formula; case; functional; volume [Å³ per atom]; expt.
chalcopyrite zinc tin diarsenide; -; PBE; 26.2; volume = 25.04 Å³/atom (diffraction)
gamma-molybdenum monocarbide; uniaxial [11-20] strain of +1.5%; PBEsol; 10.2; -